Computed values

When yttrium niobate (YNbO4) [I-4m2] is calculated with SevenNet-l3i5 (machine-learned potential) (remark: without LO-TO splitting), the highest optical phonon frequency at Γ is 662 cm^-1. Experiment gives YNbO4 (M fergusonite (monoclinic), C2/c) a highest zone-centre phonon of 815 cm⁻¹ (powder, Raman-active modes only, Raman spectroscopy). We ran PBE on CuH [P63mc] (-2% biaxial strain in the (10-10) plane) (remark: without LO-TO splitting) and found that its highest optical phonon frequency at Γ is 1180 cm^-1. When calcium scandium niobium oxide (Ca2ScNbO6) [I4/m] is calculated with CHGNet 0.3.0+D3(BJ) (machine-learned potential) (remark: without LO-TO splitting), the highest optical phonon frequency at Γ is 853 cm^-1. We ran LDA on ordered In0.5Ga0.5Se [R3m] (-1.6% biaxial strain in the (0001) plane) (remark: without LO-TO splitting) and found that its highest optical phonon frequency at Γ is 278 cm^-1. When intermetallic TiTaAl6 [Cmmm] is calculated with PET-OMAD-S (machine-learned potential) (remark: without LO-TO splitting), the highest optical phonon frequency at Γ is 369 cm^-1. When Cs2ZrI6 [Fm-3m] (-0.8% biaxial strain in the (001) plane) is calculated with PBEsol (remark: without LO-TO splitting), the highest optical phonon frequency at Γ is 182 cm^-1. We ran PBE on HgZn3S4 [P3m1] (+1.5% biaxial strain in the (0001) plane, other dimensions held) (remark: without LO-TO splitting) and found that its highest optical phonon frequency at Γ is 310 cm^-1. When D022 tantalum trialuminide (+2% uniaxial strain along [110]) is calculated with PBEsol (remark: without LO-TO splitting), the highest optical phonon frequency at Γ is 365 cm^-1. When SnTiS2Se2 [P3m1] (-0.5% biaxial strain in the (0001) plane) is calculated with rVV10 (remark: without LO-TO splitting), the highest optical phonon frequency at Γ is 319 cm^-1. When intermetallic FePt2Ni2 [Imm2] is calculated with EAM (force field) (remark: without LO-TO splitting), the highest optical phonon frequency at Γ is 266 cm^-1. We ran PET-OMat-S+D3(BJ) (machine-learned potential) on orthorhombic SiSe2 [Ibam] (+1.5% biaxial strain in the (100) plane) (remark: without LO-TO splitting) and found that its highest optical phonon frequency at Γ is 483 cm^-1. When unstrained SiSe2 (bulk chain structure of edge-sharing tetrahedra, Ibam) is measured, the highest zone-centre phonon is 515 cm⁻¹ (Raman). We ran SevenNet-0 (machine-learned potential) on RuNiGeSi [Pm] (remark: without LO-TO splitting) and found that its highest optical phonon frequency at Γ is 345 cm^-1. We ran PET-OMat-S (machine-learned potential) on LuScAl4O8 [C2/m] (remark: without LO-TO splitting) and found that its highest optical phonon frequency at Γ is 639 cm^-1. We ran PET-OMAD-S (machine-learned potential) on rutile zinc fluoride [P42/mnm] (remark: without LO-TO splitting) and found that its highest optical phonon frequency at Γ is 502 cm^-1. When ZnF2 (P42/mnm) is measured, the highest zone-centre phonon is 522 cm⁻¹ (polarized Raman scattering at room temperature). We ran PET-MAD-S 1.6 (machine-learned potential) on δ-titanium nitride (+3% biaxial strain in the (001) plane) (remark: without LO-TO splitting) and found that its highest optical phonon frequency at Γ is 558 cm^-1. When ordered W0.5Mo0.5SeTe [P-6m2] is calculated with rev-vdW-DF2 (remark: without LO-TO splitting), the highest optical phonon frequency at Γ is 330 cm^-1. When intermetallic Nb3V3Fe2 [R3m] is calculated with PET-OMat-S (machine-learned potential) (remark: without LO-TO splitting), the highest optical phonon frequency at Γ is 280 cm^-1. When intermetallic CuIn4 [Ccce] is calculated with MACE-MPA-0 (machine-learned potential) (remark: without LO-TO splitting), the highest optical phonon frequency at Γ is 152 cm^-1. When ordered NaCl0.8Br0.2 [I4/mmm] is calculated with PBEsol (remark: without LO-TO splitting), the highest optical phonon frequency at Γ is 226 cm^-1. When PbCdSSe [R3m] is calculated with PET-OMAD-S (machine-learned potential) (remark: without LO-TO splitting), the highest optical phonon frequency at Γ is 207 cm^-1. When ordered InSe0.5S0.5 [R3m] is calculated with PBE+D3(BJ) (remark: without LO-TO splitting), the highest optical phonon frequency at Γ is 266 cm^-1. When intermetallic Rb2Bi3 [Fmmm] is calculated with PET-OMat-S (machine-learned potential) (remark: without LO-TO splitting), the highest optical phonon frequency at Γ is 113 cm^-1. When intermetallic RuNi [P4/mmm] is calculated with r2SCAN (remark: without LO-TO splitting), the highest optical phonon frequency at Γ is 238 cm^-1. When B2NP [R3m] is calculated with MACE-MPA-0 (machine-learned potential) (remark: without LO-TO splitting), the highest optical phonon frequency at Γ is 767 cm^-1. When MgAlSe2I [P2/m] (+5.4% shear strain between [001] and [010]) is calculated with PBEsol (remark: without LO-TO splitting), the highest optical phonon frequency at Γ is 398 cm^-1. We ran PBE on MgAgAs-type ScAuSn (+3% uniaxial strain along [001]) (remark: without LO-TO splitting) and found that its highest optical phonon frequency at Γ is 195 cm^-1. When cesium peroxide (CsO) [Immm] (at 4 GPa) is calculated with LDA (remark: without LO-TO splitting), the highest optical phonon frequency at Γ is 879 cm^-1. In the lab, CsO (Immm) at ambient pressure shows a highest zone-centre phonon of 742 cm⁻¹ (by Raman scattering). When lead titanium zirconium oxide (PbTi2ZrO6) [I-42m] is calculated with MACE-MPA-0 (machine-learned potential) (remark: without LO-TO splitting), the highest optical phonon frequency at Γ is 555 cm^-1. When tausonite (STO) is calculated with PBEsol (remark: without LO-TO splitting), the highest optical phonon frequency at Γ is 535 cm^-1. Measurements on it find a highest zone-centre phonon of 546 cm⁻¹ (cubic perovskite, earlier experimental reports). We ran GFN1-xTB (tight binding) on ordered In0.25Ga0.75As [Amm2] (+4.5% biaxial strain in the (001) plane, other dimensions held) (remark: without LO-TO splitting) and found that its highest optical phonon frequency at Γ is 204 cm^-1. When ordered AlP0.5Sb0.5 [P-4m2] is calculated with PBE+D3 (remark: without LO-TO splitting), the highest optical phonon frequency at Γ is 381 cm^-1. When Sr2CP2Cl2 [C2/m] (-1% biaxial strain in the (001) plane) is calculated with PBE (remark: without LO-TO splitting), the highest optical phonon frequency at Γ is 1281 cm^-1.